When the barium mercury telluride BaHgTe₂ in R3̄m, no. 166 is calculated with WC, the formation enthalpy is -0.8 eV per atom.
We ran DFT (PBEsol) on Pb₃Se₂Te in Immm, no. 71 and found that its formation enthalpy is -0.5 eV per atom.
We ran MACE-MPA-0 (machine-learned potential) on ordered PtSi₀.₂₅Ge₀.₇₅ in R3, no. 146 and found that its formation enthalpy is -0.4 eV per atom.
When the lanthanum cobalt oxide LaCoO₃ in Imma, no. 74 (FM ordering) is calculated with DFT (PBE), the formation enthalpy is -2.2 eV per atom. When LaCoO3 (R-3c) is measured, the formation enthalpy is -1232 kJ/mol (powder, 298.15 K, acid solution calorimetry).
We ran r2SCAN meta-GGA on ReMoS₂Se₂ in P3m1, no. 156 (remark: doubtful: it includes the strain energy of another functional's geometry) and found that its formation enthalpy is -0.5 eV per atom.
We ran PET-MAD-S 1.6 (machine-learned potential) on CuIn2AsS2 in I-4m2 and found that its formation enthalpy is -0.5 eV per atom.
When Zr8N5 in P-4m2 is calculated with DFT (PBEsol), the formation enthalpy is -1.6 eV per atom.
When GaBNP in Pmn2₁, no. 31 is calculated with WC (remark: doubtful: it includes the strain energy of another functional's geometry), the formation enthalpy is -0.5 eV per atom.
When NbW₃S₄Te₄ in Pm, no. 6 is calculated with PBE+D3(BJ), the formation enthalpy is -0.5 eV per atom.
When Ag₅PS₄Cl₂ in Amm2, no. 38 is calculated with MACE-MPA-0 (machine-learned potential), the formation enthalpy is -0.3 eV per atom.
When ordered In₀.₅Ga₀.₅P in Amm2, no. 38 is calculated with PW91 (remark: doubtful: it includes the strain energy of another functional's geometry), the formation enthalpy is -0.3 eV per atom.
When TaVN2 in Imm2 is calculated with DFT (PBE), the formation enthalpy is -1.1 eV per atom.
When the scandium gallium aluminum phosphide ScGa₃Al₂P₆ in P3m1, no. 156 is calculated with DFT (PBE), the formation enthalpy is -0.6 eV per atom.
When NiPdCu2In2 in P-6m2 is calculated with PET-OMat-S (machine-learned potential), the formation enthalpy is -0.1 eV per atom.
When GeZr2O6 in C222 is calculated with vdW-DF-C09, the formation enthalpy is -2.7 eV per atom.
We ran rSCAN on Li₃In intermetallic in I4/mmm, no. 139 (remark: doubtful: it includes the strain energy of another functional's geometry) and found that its formation enthalpy is -0.3 eV per atom.
When a sheet of Sn2SbPCl2 is calculated with PBEsol+D3(BJ) (remark: doubtful: it includes the strain energy of another functional's geometry), the formation enthalpy is -0.2 eV per atom.
We ran DFT (PBE) on the vanadium tungsten oxide VWO₅ in I4mm, no. 107 and found that its formation enthalpy is -2.1 eV per atom.
When the titanium aluminum oxide TiAlO₃ in R3̄, no. 148 is calculated with SCAN (remark: doubtful: it includes the strain energy of another functional's geometry), the formation enthalpy is -3.3 eV per atom.
When HfZrV2Si4 in Pmm2 is calculated with MACE-MPA-0 (machine-learned potential), the formation enthalpy is -0.4 eV per atom.
When the aluminum bismuth iron oxide AlBiFe₂O₆ in R3, no. 146 is calculated with r2SCAN meta-GGA (remark: doubtful: it includes the strain energy of another functional's geometry), the formation enthalpy is -1.9 eV per atom.
We ran SevenNet-0 (machine-learned potential) on ScCuOTe in Pmm2 (remark: doubtful: it relaxed to a cell whose proportions differ from the given one's by over 8%) and found that its formation enthalpy is -1.4 eV per atom.
When the scandium indium gallium nitride Sc₂In₂GaN₅ in R3m, no. 160 is calculated with MACE-MPA-0 (machine-learned potential), the formation enthalpy is -0.6 eV per atom.
We ran r2SCAN meta-GGA on AgCu₃InBi intermetallic in P6̄m2, no. 187 and found that its formation enthalpy is 0.3 eV per atom.
When Ga₂ZnS₂Se₂ in Cmm2, no. 35 is calculated with DFT (PBE), the formation enthalpy is -0.7 eV per atom.
When Ca2NF in P-3m1 is calculated with SevenNet-0+D3(BJ) (machine-learned potential), the formation enthalpy is -2.1 eV per atom.
We ran vdW-DF-cx on the cadmium tin oxide CdSnO₂ in P2₁/m, no. 11 and found that its formation enthalpy is -1.2 eV per atom.
We ran r2SCAN meta-GGA on the sodium manganese vanadium fluoride NaMnVF₆ in P4₂nm, no. 102 and found that its formation enthalpy is -3.1 eV per atom.
When ordered Ga₀.₅Al₀.₅N in Ima2, no. 46 is calculated with DFT-LDA (remark: doubtful: it includes the strain energy of another functional's geometry), the formation enthalpy is -1.2 eV per atom.
We ran DFT-LDA on TaSiCSn in Pmn21 (remark: doubtful: it includes the strain energy of another functional's geometry) and found that its formation enthalpy is 0.3 eV per atom.
When Ti8Al2C3N3 in P3m1 is calculated with DFT (PBE), the formation enthalpy is -1.2 eV per atom.
When Li₂Ca₄AgCd intermetallic in R3̄m, no. 166 is calculated with PBE+D3, the formation enthalpy is -0.2 eV per atom.